Crystal	Space group	Case	Functional	Remark	Average volume per atom [Å³ per atom]	experiment
Hf3ZrO8	Amm2, orthorhombic	uniaxial strain ε = +2% along [001]	r2SCAN	-	11.2	-
W3GeSi5	Fmm2, orthorhombic	-	MACE-MPA-0 (machine-learned potential)	-	13.8	-
Hf2SnGeO8	Immm, orthorhombic	+1% (100) biaxial strain	PBE	-	12.2	-
La3Si2	P4/mbm	at 4 GPa	SevenNet-l3i5 (machine-learned potential)	-	26.3	-
GaAlPSb	P3m1	-	PET-OMAD-S (machine-learned potential)	-	24.4	-
Hf3Ti2MoN6	Pm, monoclinic	-	r2SCAN	-	10.7	-
γ-TaNO	-	uniaxial strain ε = -0.5% along [010]	PBEsol	-	13.4	unstrained TaNO (C2/m): volume = 13.51 Å³/atom (diffraction)
stannic oxide (SnO2)	P6_222, hexagonal	-	rigid-ion Morse (force field)	-	24.0	SnO2 (P42/mnm): volume = 11.92 Å³/atom (diffraction)
EuCuAlF6	P-31c, trigonal	-	PBE+U	-	14.6	-
HfZrTaNb2N5	Imm2, orthorhombic	-	PBE	-	11.2	-
chalcopyrite magnesium silicon nitride	I-42d, tetragonal	uniaxial strain ε = +3% along [110]	PBEsol	-	10.7	-
high quartz (silicon dioxide)	-	uniaxial strain ε = +0.5% along [1-100]	non-SCC DFTB (tight binding)	-	13.0	unstrained SiO2 (P6222): volume = 13.23 Å³/atom (diffraction)
CoIn3	P4_2/mnm, tetragonal	+0.75% (001) biaxial strain	PBEsol	-	20.2	unstrained CoIn3 (P42/mnm): volume = 20.68 Å³/atom (diffraction)
MgGeSi2N4	I-4, tetragonal	-	SevenNet-0 (machine-learned potential)	doubtful: it relaxed to a cell whose proportions differ from the given one's by over 8%	11.5	-
MgAl	R-3m, rhombohedral	-	PET-OMAD-S (machine-learned potential)	-	18.9	-
Cd2HgSeTe2	P3m1, trigonal	-0.75% (0001) biaxial strain	Stillinger-Weber (force field)	-	31.6	-
HfZrCN	P2/m, monoclinic	uniaxial strain ε = -1% along [001]	rev-vdW-DF2	-	12.2	-
InTlS2-III	P63/mmc	-	PBEsol	-	23.3	volume = 23.63 Å³/atom (diffraction)
disodium oxide (Na2O)	P6_3/mmc, hexagonal	-	PBE	-	13.7	Na2O (Fm-3m): volume = 14.25 Å³/atom (diffraction)
CuAl2B6	C2/m, monoclinic	-3.6% (001) biaxial strain	PBEsol	-	8.1	-
TaSTe	F-43m, cubic	-	PBEsol	-	23.7	-
PtPdSi2	Pmn2_1, orthorhombic	-	PBEsol	-	14.8	-
ZrHf2SSe5	P3m1, trigonal	uniaxial strain ε = +0.5% along [0001]	rVV10	-	25.4	-
SnGe	I-4m2, tetragonal	+1.6% (001) biaxial strain	PET-MAD-S 1.6 (machine-learned potential)	-	29.6	-
In2GaTe2Se	P3m1, trigonal	-	PET-OMAD-S (machine-learned potential)	-	26.1	-
Ga2Sb3N4As	Imm2	-	MACE-MPA-0 (machine-learned potential)	-	18.3	-
Ga3AlSbAs3	Pm, monoclinic	-	SevenNet-0 (machine-learned potential)	-	25.1	-
Sc2InAl2N5	R-3m, rhombohedral	uniaxial strain ε = -1% along [0001]	MACE-MPA-0 (machine-learned potential)	-	10.6	-
Pb3GeSn2	Cm, monoclinic	-	PBE	-	37.9	-
Mg4Zn3O7	Imm2, orthorhombic	-	MACE-MPA-0+D3(BJ) (machine-learned potential)	-	9.6	-
yttrium orthoniobate (YNbO4)	Cmmm, orthorhombic	external pressure of 3 GPa	r2SCAN	-	13.0	YNbO4 (C2/c) at ambient pressure: volume = 12.22 Å³/atom (diffraction)
ThSi2	Fm-3m	-	LDA	-	25.0	ThSi2 (P6/mmm): volume = 20.38 Å³/atom (diffraction)